MACE-MPA-0+D3(BJ) (machine-learned potential) run on CdAl2GeO6 (space group P-3m1) finished: elastic stiffness c44 = 63.60 GPa, Voigt-Reuss-Hill Poisson ratio ν_VRH = 0.291
GGA-PBEsol run on Ba5Ga (space group P4/mmm) finished: E_f = -0.11 eV atom⁻¹
GGA-PBEsol run on Li2HCl (space group R-3m) finished: volume = 12.8 Å³ per atom
GGA-PBEsol run on In2Cu3SnSb3 (space group Cm), -1.5% uniaxial strain along [010] (remark: doubtful) finished: electronic density of states near the Fermi level (within about 0.2 eV) = 0.448 states/eV per atom, ΔE vs. the undeformed cell = 0.513 meV atom⁻¹
HSE run on cristobalite-type GeO2 (space group P41212), +2.4% shear strain between [100] and [001] finished: calculated E_gap = 5.54 eV; vs lab value: unstrained GeO2 (rutile, P42/mnm): band gap = 4.6 eV (single crystal, spectroscopic ellipsometry)
LDA run on cubic NO2 finished: CBM effective mass = 4.00 mₑ
PBEsol+D3 run on BaCa3O4 (space group Pm-3m) finished: Voigt-Reuss-Hill Poisson ratio ν_VRH = 0.244, longitudinal wave speed cL in a polycrystal = 6.661 km s⁻¹, transverse wave speed cT in a polycrystalline solid = 3.874 km s⁻¹, Debye temperature from elastic wave velocities = 511.9 K
SevenNet-0 (machine-learned potential) run on Zr3VSb2As2 (space group P-6m2) finished: elastic stiffness c44 = 51.56 GPa, Voigt-Reuss-Hill Poisson ratio ν_VRH = 0.390, longitudinal wave speed cL in a polycrystal = 4.145 km s⁻¹, transverse wave speed cT in a polycrystalline solid = 1.760 km s⁻¹, Debye temperature from elastic wave velocities = 213.2 K
AM05 run on KAgO2 (space group Pmmm), -1% biaxial strain in the (001) plane finished: calculated E_gap = 0.50 eV
rSCAN run on Ta5Cr2 (space group R-3m), on the lattice of Ta5Mo2 finished: electronic density of states near the Fermi level (within about 0.2 eV) = 1.073 states/eV per atom
GGA-PBEsol run on Bi2AsS2 (space group C2/m) finished: photon energy at which the absorption coefficient reaches 10 μm⁻¹ = 1.017 eV, optical reflectance for 589 nm light = 49.93 %, n at 589 nm = 5.233, k at 589 nm = 1.718, n at 193 nm = 0.850, k at 193 nm = 2.043
LAK run on CaLaIr4As4 (space group P4/mmm) finished: E_f = -0.70 eV atom⁻¹
GGA-PBEsol run on AuAg2Sn3 (space group P63/mmc) finished: volume = 22.4 Å³ per atom
HSE12s run on Ba2FeTaO6 (space group P4/mmm), -0.8% biaxial strain in the (001) plane (remark: not the ground state) finished: maximum atom-resolved spin moment = 4.342 Bohr magnetons
PET-OMat-S (machine-learned potential) run on Y3TiSn2N2 (space group P3m1) finished: polycrystalline shear modulus in the Voigt-Reuss-Hill approximation = 59.22 GPa, VRH-averaged elastic modulus E = 147.5 GPa, elastic stiffness c11 = 168.1 GPa, elastic stiffness c12 = 57.49 GPa, elastic stiffness c13 = 57.96 GPa, elastic stiffness c33 = 186.5 GPa
r²SCAN run on Ba3Bi2O7 (space group I4/mmm), +3% biaxial strain in the (001) plane (remark: doubtful: two programs disagree under PBEsol) finished: minimum distance from Ba to its nearest neighbors = 2.508 Å
r²SCAN run on CdSnBr6 (space group P-3) finished: CBM effective mass = 0.79 mₑ
PET-OMAD-S (machine-learned potential) run on Rb2SrCdP2 (space group P-4m2) finished: volume = 30.4 Å³ per atom
PET-MAD-S 1.6 (machine-learned potential) run on TaHf7 (space group I4/mmm) (remark: without LO-TO splitting) finished: highest Γ-point phonon frequency = 130 cm⁻¹
PET-OMAD-S (machine-learned potential) run on HfTiSb (space group P-62m) finished: E_f = -0.57 eV atom⁻¹
SOGGA run on Ti2FeNi9 (space group P4/mmm) finished: electronic density of states near the Fermi level (within about 0.4 eV) = 0.608 states/eV per atom, spin polarisation in the vicinity of the Fermi level = -22.83 %, maximum atom-resolved spin moment = 3.009 Bohr magnetons
HSE run on FePd2Zn (space group I4/mmm), spins up-up-down-down finished: magnetization M = 0.00 μ_B/atom
MACE-MPA-0 (machine-learned potential) run on Fe2PtNi9 (space group P4/mmm) finished: incompressibility = 212 GPa
HSE run on PbMn2F6 (space group P-31m) (remark: doubtful: two programs disagree under PBEsol) finished: calculated E_gap = 4.55 eV
r²SCAN run on NiReS4 (space group Cmmm) finished: electronic density of states near the Fermi level (within about 0.2 eV) = 0.640 states/eV per atom
MS1 run on Mg4In3Ge (space group P4/mmm) (remark: doubtful) finished: electronic density of states near the Fermi level (within about 0.2 eV) = 0.379 states/eV per atom
WC run on cubic GeTe, at 2 GPa finished: volume = 25.1 Å³ per atom; vs lab value: GeTe (Fm-3m) at ambient pressure: volume = 27.16 Å³/atom (diffraction)
rSCAN run on La2Te2HF (space group P-6m2) finished: CBM effective mass = 0.36 mₑ
GGA-PBEsol run on ordered IrSnSe0.5S0.5 (space group Pc), -2.4% biaxial strain in the (010) plane finished: CBM effective mass = 2.28 mₑ
vdW-DF-C09 run on Zr2Rh4NiPd (space group Cmmm) finished: calculated E_gap = 0.00 eV
r²SCAN run on TiNb2WCo2 (space group I4mm), +1.5% biaxial strain in the (001) plane finished: εzz (z normal to the (001) plane) = -1.153 %
rev-vdW-DF2 run on ordered PtS1.25Te0.75 (space group Pm) finished: volume = 20.6 Å³ per atom